famatinite-type Cu$_3$SbSe$_4$, (100) surface plane, film 14.3 angstroms in thickness by r2SCAN meta-GGA -> average DOS within approximately ±0.2 eV of the Fermi level 0.539 states/eV per atom
Zr2HfTiO8 in P1 by r2SCAN+rVV10 (remark: doubtful: it includes the strain energy of another functional's geometry) -> mixing energy relative to ZrTiO$_4$ and ZrHfO$_4$ in the Pc structure 15.48 meV/atom
Tl3Al3P3SbAs2 in P31m by PET-OMat-S+D3(BJ) (machine-learned potential) -> incompressibility 58 GPa
NiSb2 in Pnnm, (010) surface, 12.7 Å film by DFT (PBE) -> workfunction 4.49 eV
CeRuPO in P4/nmm by DFT (PBE) -> magnetic moment 0.16 μB/atom; vs measured: saturation moment per atom = 0.3 μB (tetragonal ZrCuSiAs type, single crystal, in a saturating field, in the basal plane, magnetization)
TaSnSe$_4$ in P2/m, free-standing 2D crystal, 2-layer stack by PBE+D3(BJ) -> workfunction 5.33 eV
InGa2PAs2 in P3m1 by DFT (PBEsol) -> lattice parameter a 4.045 Å, c lattice constant 9.976 Å, calculated density 5.110 g/cm^3, average distance from each atom to its closest neighbor 2.438 Å, shortest interatomic contact 2.360 Å
ZrWC$_2$ in P$\bar{6}$m2, (11$\bar{2}$0) surface plane, film 4.6 angstroms in thickness by r2SCAN+SOC -> average DOS within approximately ±0.2 eV of the Fermi level 0.678 states/eV per atom
WSiC$_2$ in P3m1 by DFT (PBEsol) -> V/N 11.4 Å^3/atom
CsAg$_2$In$_2$As$_3$ in P$\bar{4}$m2, tin substitutional on indium, 12.5% Sn doping, -0.75% biaxial strain in the (001) plane by DFT (PBEsol) -> lattice parameter a 4.381 Å, c lattice constant 10.89 Å, average bond length at the dopant site (8 nearest neighbors) 2.964 Å, relative variation of the volume per atom 1.113 %
GeSSe, sheet by DFT (PBE) (remark: doubtful) -> electron affinity χ 5.86 eV
Al$_2$Cu, (100) thin film, roughly 9 Å in thickness, outermost Al sites occupied by In by DFT (PBE) -> average distance from each atom to its closest neighbor 2.551 Å, out-of-plane distance between the outermost atoms 8.751 Å, nearest-neighbor distance between a substituted site and the rest of the film 2.741 Å